DFT results

In [Pm-3m] by GGA-PBE -> lattice parameter a 3.064 Å, density 6.628 g/cm3, avg. NN distance rNN 3.064 Å; vs experiment: In (face-centred tetragonal, I4/mmm): density = 7.3 g/cm³ (293 K)
CaInAs [P-62m], using the CaAgAs cell parameters by MS2 (remark: doubtful) -> Fermi-level density of states 0.452 states/eV per atom
Y2CoAg [P4/mmm] by GGA-PBEsol -> formation energy -0.24 eV per atom
TiS2 [P-3m1], +3% biaxial strain in the (0001) plane, other dimensions held by PBE+D3(BJ) -> avg. NN distance rNN 2.433 Å, d_min(S–first shell) 2.433 Å, longest S bond length in the first coordination shell 2.433 Å
CsYV2O6 [P4/mmm] by PET-OMat-S (machine-learned potential) -> lowest Γ-point phonon frequency excluding acoustic modes (imaginary reported as negative) -232.8 1/cm
L12 PtFe3 by GGA-PBE -> net magnetic moment μ 2.10 μB/atom; vs experiment: saturation moment per atom = 2.2 μB (Cu3Au (L1_2) type, ordered, extrapolated to 0 K, magnetization)
InBN2 [P3m1] by GGA-PBEsol (remark: doubtful) -> mean electronic dielectric constant ε∞ 8.026
Al3NP2 [P3m1], on the lattice of Ga3NP2 by GGA-PBEsol -> B0 97 GPa
RbNbO3 [Amm2], using the KNbO3 cell parameters by HSE -> calculated smallest direct gap 3.941 eV
Sc3AlN4 [Pm-3m] by GGA-PBE -> density 4.160 g/cm3, avg. NN distance rNN 2.215 Å, lattice parameter a 4.431 Å, average Al-site bond length (6 nearest neighbors) 2.215 Å
Zr3W3C5 [Cm] by GGA-PBE (remark: doubtful: it includes the strain energy of another functional's geometry) -> formation energy -0.50 eV per atom
orthorhombic tridymite (SiO2) [C2221], +1.5% uniaxial strain along [100] by PBEsol+D3 -> calculated bandgap energy 6.00 eV; vs experiment: unstrained SiO2 (hexagonal, P3121): band gap = 8.9 eV (direct)
W4CoNi [R-3m] by EAM (force field) (remark: doubtful: it relaxed to a cell whose proportions differ from the given one's by over 8%) -> elastic constant C44 42.81 GPa, νH 0.404, longitudinal sound speed in the polycrystalline material 4.306 km/s, transverse acoustic velocity vT in polycrystalline form 1.726 km/s, θD from elastic constants 226.6 K
SnPtSe4, 2D sheet by PBE0@PBE -> calculated bandgap energy 2.18 eV
Ba2PbWO6 [I4/m], using the Ba2CaWO6 cell parameters by RPBE -> hole effective mass mh* harmonically averaged over directions 0.364 m_0
Tl2SnCl6 [Fm-3m], +0.8% biaxial strain in the (110) plane by GGA-PBE -> V/N 30.4 Å³/atom; vs experiment: unstrained Tl2SnCl6 (Fm-3m): volume = 27.53 Å³/atom (diffraction)